Computed values

lanthanum nitride (LaN) in P6$_3$/mmc, No. 194 by PET-MAD-S 1.6 (machine-learned potential) → volume 18.3 A^3/atom [lab value: LaN (Fm-3m): volume 18.30 Å³/atom (diffraction)]
AlHg$_3$La in I4mm, No. 107 by GGA-PBEsol → lowest Γ-point phonon frequency excluding acoustic modes (imaginary reported as negative) 33.92 cm⁻¹
ZrHf$_3$CN$_3$ in Pmmm, No. 47 by r2SCAN meta-GGA → volume 11.9 A^3/atom
ZnHgCd$_2$Se$_4$ in Cm, No. 8, -0.8% biaxial strain in the (001) plane by PET-OMat-S (machine-learned potential) → total energy per atom referenced to zero strain 0.690 meV/atom, half-trace of the in-plane stress tensor (compression negative) -0.489 GPa
Sn2Ge3SiN8 in R3m, +1.5% uniaxial strain along [0001] by r2SCAN meta-GGA (remark: doubtful: two programs disagree under PBEsol) → κ$_{ph}$ ∥ c at room temperature 8.864 W/m-K
Sn$_2$Si$_2$CGe$_3$ in Pmm2, No. 25 by HISS → lowest Γ-point phonon frequency excluding acoustic modes (imaginary reported as negative) 62.95 cm⁻¹
SnPbZnMgS$_4$ in P2/m, No. 10, +1.2% uniaxial strain along [010] by HSE06 hybrid DFT → calculated min. direct gap 0.706 eV
PbGe$_3$Te$_8$ in P422, No. 89 by r2SCAN meta-GGA (remark: doubtful: the cell and its end members may not have kept one structure) → excess enthalpy over a mechanical mixture of I4/mcm PbTe$_2$ and I4/mcm GeTe$_2$ 8.630 meV/atom